Calculated properties

Crystal; Space group; Case; Theory; Volume per atom [Å3/atom]; measured
fcc Ir; Fm-3m; at 8 GPa; MEAM (force field); 13.9; Ir (Fm-3m) at ambient pressure: volume 14.15 Å³/atom (diffraction)
purple plague (AuAl2); Fm-3m; under biaxial strain of -1% in the (001) plane; EAM (force field); 20.1; unstrained AuAl2 (Fm-3m): volume 18.00 Å³/atom (diffraction)
NaTaP2; R-3m; -; SevenNet-l3i5 (machine-learned potential); 19.2; -
ScInN2; P-4m2; under biaxial strain of +1% in the (001) plane; PET-MAD-S 1.6 (machine-learned potential); 15.2; -
wurtzite ZnO; -; at 6 GPa; GGA-PBEsol; 11.4; ZnO (P63mc) at ambient pressure: volume 11.80 Å³/atom (diffraction)
zinc-blende SiC; -; ε_[110] = +1%, uniaxial; GGA-PBEsol; 10.4; unstrained SiC (F-43m): volume 10.35 Å³/atom (diffraction)
RuO2; P42/mnm; -1% uniaxial strain along [001]; WC; 10.4; unstrained RuO2 (P42/mnm): volume 10.45 Å³/atom (diffraction)
CaAl2Se4; I-4; -; PET-OMAD-S+D3(BJ) (machine-learned potential); 23.7; -
rock-salt SrS; -; -; GGA-PBE; 28.0; volume 27.14 Å³/atom (diffraction)
defect chalcopyrite ZnIn2Se4; -; -; DFT-LDA; 25.4; volume 26.60 Å³/atom (diffraction)
La3ScN; Pm-3m; -; GGA-PBEsol; 26.4; -
rock-salt SrTe; -; -; DFT-LDA; 35.0; -
TiMoN2; Imm2; -; GGA-PBE; 9.9; -
YLu3Ni4Sb4; P-43m; -; PET-OMAD-S (machine-learned potential); 20.1; -
face-centered cubic Pd; -; -; PET-OMAD-S (machine-learned potential); 14.5; volume 14.71 Å³/atom (diffraction)
Ag; Fm-3m; -; r²SCAN; 17.3; volume 17.06 Å³/atom (diffraction)
TiNbC; P3m1; -; PET-OMAD-S (machine-learned potential); 13.3; -
C; R-3m; under biaxial strain of -1.5% in the (0001) plane; GFN1-xTB (tight binding); 8.4; unstrained C (Fd-3m): volume 5.67 Å³/atom (diffraction)
delta-HAlO2; Pmn2_1; under biaxial strain of +3% in the (001) plane; PBE+D3(BJ); 7.5; unstrained HAlO2 (Pmn21): volume 7.05 Å³/atom (diffraction)
KI; Fm-3m; -; PBE+D3(BJ); 42.7; volume 44.09 Å³/atom (diffraction)
NbSiC2; P3m1; -; DFT-LDA; 11.9; -
D022 HfAl3; I4/mmm; -; RPBE; 17.7; -
W2Nb; I4/mmm; -; GGA-PBEsol; 16.2; -
TaW2Ti; Pmmm; -; PET-OMAD-S (machine-learned potential); 16.1; -